## Fe2Ni3 (space group R-3m), -0.75% biaxial strain in the (0001) plane
DFT (PBEsol) results
lattice constant a: 2.448 Å
lattice constant c: 30.60 Å
density: 9.023 g/cm³
mean distance to the nearest neighbour: 2.448 Å
shortest distance from Ni to its first shell of neighbours: 2.448 Å
longest distance from Ni to its first shell of neighbours: 2.469 Å

## SnGe8Si (space group Cm)
DFT (PBEsol) results
lattice constant a: 13.44 Å
lattice constant b: 4.060 Å
lattice constant c: 9.924 Å
density: 5.130 g/cm³
mean distance to the nearest neighbour: 2.450 Å
β of the conventional cell: 119.5 °

## AlCo6Ge3Si3 (space group P-6m2), at 3 GPa
DFT (PBE) results
lattice constant a: 4.946 Å
lattice constant c: 7.549 Å
density: 7.088 g/cm³
mean distance to the nearest neighbour: 2.384 Å
mean distance from the Al site to its 2 nearest neighbours: 2.521 Å

## cobalt aluminide (space group R-3m)
DFT (PBEsol) results
lattice constant a: 2.682 Å
lattice constant c: 11.51 Å
density: 5.970 g/cm³
mean distance to the nearest neighbour: 2.465 Å
expt.: Co0.4989Al0.4989 (alloy, B2, Pm-3m): density = 6000 kg/m³ (polycrystal)

## V2CN (space group P4/mmm), -1.6% biaxial strain in the (110) plane
DFT (PBE) results
lattice constant a: 2.913 Å
lattice constant c: 4.074 Å
density: 6.147 g/cm³
mean distance to the nearest neighbour: 2.035 Å
shortest distance from N to its first shell of neighbours: 2.035 Å
longest distance from N to its first shell of neighbours: 2.084 Å

## ordered Hf0.5Ti0.5O2 (space group Pmc2_1), +0.75% biaxial strain in the (100) plane
DFT (r2SCAN) results
lattice constant a: 3.848 Å
lattice constant b: 9.401 Å
lattice constant c: 6.180 Å
density: 4.313 g/cm³
mean distance to the nearest neighbour: 1.897 Å
shortest distance from Hf to its first shell of neighbours: 1.922 Å
expt.: unstrained Hf0.5Ti0.5O2 (Pbcn): density = 7.21 g/cm³

## D019 V3Sn
DFT (r2SCAN) results
lattice constant a: 5.619 Å
lattice constant c: 4.506 Å
density: 7.319 g/cm³
mean distance to the nearest neighbour: 2.599 Å
expt.: a = 5.694, c = 4.555 Å (diffraction)

## LaFeSi (space group P4/nmm), -4.5% uniaxial strain along [001]
DFT (PBEsol) results
lattice constant a: 4.076 Å
lattice constant c: 6.705 Å
density: 6.644 g/cm³
mean distance to the nearest neighbour: 2.528 Å
shortest distance from La to its first shell of neighbours: 2.957 Å
longest distance from La to its first shell of neighbours: 3.237 Å
expt.: unstrained LaFeSi (Cu2Sb type, P4/nmm): a = 4.052, c = 7.179 Å

## CrCo2Cu (space group R-3m)
DFT (PBE) results
lattice constant a: 5.005 Å
lattice constant c: 18.40 Å

## CoFe (space group Pm-3m), +1% uniaxial strain along [111]
DFT (PBEsol) results
lattice constant a: 2.802 Å
density: 8.661 g/cm³
mean distance to the nearest neighbour: 2.420 Å
shortest distance from Co to its first shell of neighbours: 2.420 Å
longest distance from Co to its first shell of neighbours: 2.447 Å
mean transverse strain: -0.225 %
expt.: unstrained CoFe (wairauite, Pm-3m): a = 2.86 Å, density = 8.23 g/cm³ (calculated from X-ray cell)

## HfSnS4 (space group P-3m1), +1% uniaxial strain along [11-20]
PBE+D3(BJ) results
lattice constant a: 3.640 Å
lattice constant c: 11.57 Å
density: 5.291 g/cm³
mean distance to the nearest neighbour: 2.557 Å
shortest distance from S to its first shell of neighbours: 2.545 Å
longest distance from S to its first shell of neighbours: 2.582 Å

## Ta6CN2 (space group P312)
DFT (LDA) results
lattice constant a: 5.273 Å
lattice constant c: 4.883 Å
density: 15.90 g/cm³
mean distance to the nearest neighbour: 2.141 Å
shortest distance from Ta to its first shell of neighbours: 2.139 Å
longest distance from Ta to its first shell of neighbours: 2.149 Å

## tungsten trioxide (space group P-42_1m), +1.2% biaxial strain in the (001) plane
DFT (r2SCAN) results
lattice constant a: 7.682 Å
lattice constant c: 3.827 Å
density: 6.819 g/cm³
mean distance to the nearest neighbour: 1.803 Å
shortest distance from O to its first shell of neighbours: 1.803 Å
longest distance from O to its first shell of neighbours: 2.062 Å
expt.: unstrained WO3 (P21/c): density = 7.16 g/cm³

## cobalt monoboride (space group Pnma), at 10 GPa
DFT (r2SCAN) results
lattice constant a: 5.055 Å
lattice constant b: 3.018 Å
lattice constant c: 3.855 Å
density: 7.877 g/cm³
mean distance to the nearest neighbour: 1.937 Å
shortest distance from Co to its first shell of neighbours: 2.048 Å
expt.: CoB (Pnma): a = 5.25, b = 3.042, c = 3.956 Å (powder X-ray diffraction, on the paper's own axes); CoB (Pnma) at ambient pressure: density = 7.25 g/cm³ (291 K)

## NiAs-type MoN (space group P63/mmc), +1.5% uniaxial strain along [1-100]
DFT (PBEsol) results
lattice constant a: 2.857 Å
lattice constant c: 5.617 Å
density: 9.285 g/cm³
mean distance to the nearest neighbour: 2.159 Å
shortest distance from Mo to its first shell of neighbours: 2.159 Å
longest distance from Mo to its first shell of neighbours: 2.163 Å
expt.: unstrained MoN (phase not stated): density = 9180 kg/m³

## SrPbTi2S6 (space group P4/mmm), at 3 GPa
DFT (PBEsol) results
lattice constant a: 4.656 Å
lattice constant c: 9.326 Å
density: 4.787 g/cm³
mean distance to the nearest neighbour: 2.521 Å
shortest distance from Pb to its first shell of neighbours: 3.282 Å
longest distance from Pb to its first shell of neighbours: 3.292 Å

## TiIr3O8 (space group C2/m), +3.6% uniaxial strain along [010]
DFT (PBEsol) results
lattice constant a: 8.925 Å
lattice constant b: 6.411 Å
lattice constant c: 4.469 Å
density: 9.774 g/cm³
mean distance to the nearest neighbour: 1.955 Å
shortest distance from O to its first shell of neighbours: 1.952 Å

## H2NiSO5 (space group C2/c), +2% uniaxial strain along [001]
DFT (PBE) results
lattice constant a: 6.751 Å
lattice constant b: 7.764 Å
lattice constant c: 7.642 Å
density: 3.207 g/cm³
mean distance to the nearest neighbour: 1.393 Å
shortest distance from S to its first shell of neighbours: 1.479 Å
expt.: H2NiSO5 (monoclinic kieserite type (alpha), C2/c): a = 6.829, b = 7.605, c = 7.463 Å (single crystal, 293 K, C2/c setting, single-crystal XRD, on the paper's own axes); unstrained H2NiSO5 (monoclinic, C2/c): density = 3.357 g/cm³ (293 K, X-ray density, powder X-ray diffraction)

## ScInGa2O6 (space group R3), +0.75% biaxial strain in the (0001) plane
DFT (r2SCAN) results
lattice constant a: 5.265 Å
lattice constant c: 13.71 Å
density: 5.980 g/cm³
mean distance to the nearest neighbour: 1.980 Å
shortest distance from In to its first shell of neighbours: 2.122 Å
longest distance from In to its first shell of neighbours: 2.257 Å

## BiVS4 (space group P-6m2), +1.2% uniaxial strain along [1-100]
PBE+D3(BJ) results
lattice constant a: 3.443 Å
lattice constant c: 11.78 Å
density: 5.364 g/cm³
mean distance to the nearest neighbour: 2.567 Å
shortest distance from S to its first shell of neighbours: 2.421 Å
longest distance from S to its first shell of neighbours: 2.717 Å

## ordered ZnS0.6Te0.4 (space group C2)
DFT (PBEsol) results
lattice constant a: 12.57 Å
lattice constant b: 5.635 Å
lattice constant c: 8.899 Å
density: 5.042 g/cm³
mean distance to the nearest neighbour: 2.386 Å
β of the conventional cell: 134.9 °

## TiV2NbO8 (space group Cmmm)
DFT (r2SCAN) results
lattice constant a: 6.522 Å
lattice constant b: 6.548 Å
lattice constant c: 5.919 Å
density: 4.870 g/cm³
mean distance to the nearest neighbour: 1.953 Å

## HfTiSi4 (space group F222)
DFT (PBE) results
lattice constant a: 4.948 Å
lattice constant b: 8.484 Å
lattice constant c: 8.765 Å
density: 6.113 g/cm³
mean distance to the nearest neighbour: 2.598 Å

## ordered Ta0.6Nb0.4C (space group C2/m)
DFT (r2SCAN) results
lattice constant a: 9.996 Å
lattice constant b: 4.477 Å
lattice constant c: 7.070 Å
density: 11.70 g/cm³
mean distance to the nearest neighbour: 2.226 Å
β of the conventional cell: 135.0 °